Cs$_2$AgBiBr$_6$ double perovskite, (001) plane strained biaxially by +1.5%
functional: LAK
computed direct band gap: 2.901 eV
experiment: Cs2AgBiBr6 (Fm-3m): smallest direct gap 2.5 eV (film, optical absorption)

SrBO3 (P1), on the lattice of BaBO3
functional: DD-PBE0+SOC
computed direct band gap: 7.863 eV